Computed values

[DFT-r2SCAN] Si2 Ti1 (Immm, no. 71): lowest zone-center optical phonon frequency (negative if imaginary) = 218.4 cm-1
[SevenNet-0 (machine-learned potential)] Mg1 O2 Zn1 (Cm, no. 8), +0.5% isotropic strain within the (010) plane: strain energy per atom = 0.335 meV atom⁻¹, avg. in-plane stress (+ = tension) = 0.873 GPa
[PBE+rVV10L] L10 NiFe (P4/mmm): net spin moment = 1.63 μB/atom; vs observed: NiFe (alloy, Fm-3m): saturation moment per atom 1.64 μB (magnetic induction)
[DFT-PBE] Fe1 Mn1 Pd1 Pt1 (P4mm, no. 99), same cell size and shape as MnFePtNi: net spin moment = 1.79 μB/atom